DFT results

DFT-HSE06 run on Ca2Rh3Cd (R-3m) (remark: without LO-TO splitting) finished: maximum zone-center phonon frequency (no LO-TO splitting) = 249 1/cm
vdW-DF3-opt2 run on BSe (P-3m1) (remark: doubtful: it includes the strain energy of another functional's geometry) finished: relative energy E_rel (reference: R-3m structure) = 3.17 meV/atom
DFT-r2SCAN run on K4NaAg3O4 (I-42m) (remark: doubtful) finished: harmonic mean of the directional hole effective masses = 2.063 mₑ
PBEsol0 run on ZnO (F-43m), +1.2% uniaxial strain along [001] (remark: without LO-TO splitting) finished: maximum zone-center phonon frequency (no LO-TO splitting) = 412 1/cm [experimental value: unstrained ZnO (P63mc): highest zone-centre phonon 551.7 cm⁻¹ (single crystal, 10 K, inelastic neutron scattering)]
r²SCAN+D4 run on LiAg2Ga3O6 (C2/m) finished: minimum optical phonon frequency ω_min at the Γ point (imaginary modes negative) = 85.69 1/cm, average electronic part of the relative permittivity = 4.577, directionally averaged long-wavelength refractive index = 2.139
PBEsol+DMFT run on Lu3MoO6 (R-3) finished: largest long-lived d-shell local moment in the paramagnetic state = 2.763 μ_B, maximum short-time (τ = 0) d-shell moment = 2.931 μ_B
DFT-HSE06 run on Sc6BiSb2S3 (C2/m) finished: formation enthalpy = -1.5 eV per atom
DFT-r2SCAN run on CdHgZn2S4 (Cm), under uniaxial strain of +0.75% in the [010] direction finished: static dielectric constant ε0 = 11
DFT-HSE06 run on TaAu5 (C2/m) (remark: without LO-TO splitting) finished: maximum zone-center phonon frequency (no LO-TO splitting) = 158 1/cm
DFT-HSE06 run on GeO2 (Ama2) finished: calculated minimum vertical band gap = 5.786 eV [experimental value: GeO2 (rutile, P42/mnm): band gap 4.68 eV]
SevenNet-l3i5 (machine-learned potential) run on VCrIr3Mn3 (P-6m2), under uniaxial strain of -2% in the [11-20] direction finished: V/N = 13 Å^3/atom
DFT-HSE06 run on Sr3CaSe8 (P2), under uniaxial strain of +1.6% in the [001] direction finished: minimum optical phonon frequency ω_min at the Γ point (imaginary modes negative) = 52.48 1/cm
PET-OMAD-S (machine-learned potential) run on Cu3Ga3SiSe8 (P-4) finished: minimum optical phonon frequency ω_min at the Γ point (imaginary modes negative) = 57.09 1/cm
SevenNet-0 (machine-learned potential) run on HfZrMoCu (P4mm) (remark: doubtful: it relaxed to a cell whose proportions differ from the given one's by over 8%) finished: formation enthalpy = -0.2 eV per atom
PET-OMat-S (machine-learned potential) run on Mo3Pt2Cu3 (P-4m2) finished: shear modulus (VRH average) = 67.78 GPa, VRH Young's modulus = 183.2 GPa, elastic stiffness c11 = 246.4 GPa, elastic stiffness c12 = 177.7 GPa, elastic stiffness c13 = 184.8 GPa, elastic stiffness c33 = 264.6 GPa
DFT-r2SCAN run on Y6MoO12 (R-3), under uniaxial strain of +1.5% in the [11-20] direction finished: V/N = 14 Å^3/atom
DFT-PBEsol run on tetragonal AgInS2, under uniaxial strain of +2% in the [100] direction finished: calculated band-gap energy = 0.2 eV [experimental value: unstrained AgInS2 (chalcopyrite, I-42d): band gap 1.91 eV (300 K, direct, photoconductivity)]
DFT-r2SCAN run on BaFeAsO6 (P312) (remark: not the ground state) finished: magnetization M = 0.3 Bohr magnetons per atom
SevenNet-0 (machine-learned potential) run on BaSr2GaO (P4/mmm) finished: shear modulus (VRH average) = 21.74 GPa, VRH Young's modulus = 55.55 GPa, elastic stiffness c11 = 67.93 GPa, elastic stiffness c12 = 32.28 GPa, elastic stiffness c13 = 26.22 GPa, elastic stiffness c33 = 69.83 GPa
r²SCAN+D3(BJ) run on Zr2Cu2GeSiSb2 (P-4m2), constrained to the Zr2Cu2GeSiAs2 lattice finished: density of states N(E) averaged over approximately EF ± 0.2 eV = 0.196 states/eV per atom
r²SCAN+D3(BJ)-ATM run on Cd3HgS4 (R3m) finished: calculated band-gap energy = 0.9 eV
DFT-r2SCAN run on ZrMoSi6 (P4/mmm), constrained to the ZrMoAl6 lattice finished: magnetization M = 0.1 Bohr magnetons per atom
GAM run on PbSiGe2 (Pmm2) finished: formation enthalpy = 0.3 eV per atom
DFT-r2SCAN run on Mn2AuGe (P4/mmm) finished: density of states N(E) averaged over approximately EF ± 0.2 eV = 0.358 states/eV per atom, avg. Fermi velocity vF = 6.611 10⁵ m/s, spin polarization near EF = -17.02 %, maximum atom-resolved spin moment = 4.165 μ_B
HSE12 run on delta′-NbN (remark: without LO-TO splitting) finished: maximum zone-center phonon frequency (no LO-TO splitting) = 708 1/cm
DFT (LDA) run on zincblende GaSb (F-43m), -3% equibiaxial strain in (110) finished: ΔE vs. the undeformed cell = 19.49 meV/atom, half-trace of the in-plane stress tensor (compression negative) = -3.838 GPa
GLLB-SC run on PCl3 (P63) (remark: doubtful) finished: conduction-band effective mass = 2.64 mₑ
DFT-r2SCAN run on Ca2Mg3InZn6 (I4mm) finished: ρ_calc = 4.609 g/cm^3, mean distance to the closest neighbouring atom = 2.886 Å, lattice parameter along the a axis = 4.848 Å, c lattice constant = 20.24 Å, average distance between Mg and its 14 nearest neighbours = 3.084 Å, average distance between In and its 14 nearest neighbours = 3.107 Å
MGGAC run on GdVO4 (P4/nbm), -3% strain along the [110] axis, no transverse cell relaxation finished: maximum atom-resolved spin moment = 6.786 μ_B
BLYP run on GaAl2N3 (P4/nmm), +2.4% equibiaxial strain in (110) finished: V/N = 9 Å^3/atom
DFT-r2SCAN run on Sc2Ni2Si (Immm) finished: formation enthalpy = -0.7 eV per atom
DFT-HSE06 run on TlNbO3 (P4mm) finished: formation enthalpy = -2.2 eV per atom